DFT results

compound; space group; system; theory; remark; result; experiment
Si₂Te; -; neutral Si_Te center in a sheet, 24-atom cell; HSE06; -; "calculated maximum gap around the Fermi energy 0.360 eV; calculated occupied-unoccupied gap 0.360 eV"; -
NaBH₃; P-1; neutral Bᵢ center, 60-atom cell; HSE06; -; "calculated maximum gap around the Fermi energy 2.543 eV; calculated occupied-unoccupied gap 2.241 eV; net spin magnetization integrated over the cell 1 μ_B; highest spin magnetic moment among all atomic sites 0.073 μ_B"; -
ordered In₀.₇₅Al₀.₂₅P₀.₅Sb₀.₅; Cmm2; As_Sb center, 1 in 8; r²SCAN; -; "calculated maximum gap around the Fermi energy 0.494 eV; calculated occupied-unoccupied gap 0.494 eV"; -
ZrTeSe₄; C2/m; neutral V_Te center, 36-atom cell; r²SCAN+D3(BJ); doubtful: the cell, or its vacuum, may be too small for this result; "calculated maximum gap around the Fermi energy 0.837 eV; calculated occupied-unoccupied gap 0.837 eV"; -
LiHg₂TlS₄; I-42m; Au_Hg center, 1 in 8; HSE06; doubtful; "calculated maximum gap around the Fermi energy 0.576 eV; net spin magnetization integrated over the cell 1 μ_B"; -
AgGeAsO₅; C2/c; neutral Hᵢ center, 32-atom cell; r²SCAN; -; "calculated maximum gap around the Fermi energy 0.954 eV; calculated occupied-unoccupied gap 0.000 eV"; -
gamma-CaSO₄; P6₄22; Y_Ca center, 1 in 6; HSE06; -; "calculated maximum gap around the Fermi energy 6.695 eV; calculated occupied-unoccupied gap 0.612 eV; net spin magnetization integrated over the cell 1 μ_B; highest spin magnetic moment among all atomic sites 0.592 μ_B"; -
ordered Sc₂Cd₀.₅Zn₀.₅O₄; F-43m; -; r²SCAN; -; "calculated maximum gap around the Fermi energy 3.678 eV; calculated occupied-unoccupied gap 3.678 eV"; -
Sr₂CdAsSb; Cmc2₁; Se_Sb center, 1 in 6; optB88-vdW; -; "calculated maximum gap around the Fermi energy 0.395 eV; calculated occupied-unoccupied gap 0.000 eV"; -
B1 ZnO; -; Ta_Zn center, 1 in 27; r²SCAN+rVV10; -; "calculated maximum gap around the Fermi energy 1.453 eV; calculated occupied-unoccupied gap 0.000 eV"; undoped ZnO (hexagonal): band gap 3.3 eV (4 K, direct)
scheelite-type ZrSiO₄; -; -; sX-LDA; -; "calculated maximum gap around the Fermi energy 5.898 eV; calculated occupied-unoccupied gap 5.898 eV"; ZrSiO4 (I41/amd): band gap 7.1 eV (estimate from synchrotron-excited luminescence spectra)
In₅Ga₂AsSb₆; Cm; -; SCAN0; -; "calculated maximum gap around the Fermi energy 0.307 eV; calculated occupied-unoccupied gap 0.307 eV"; -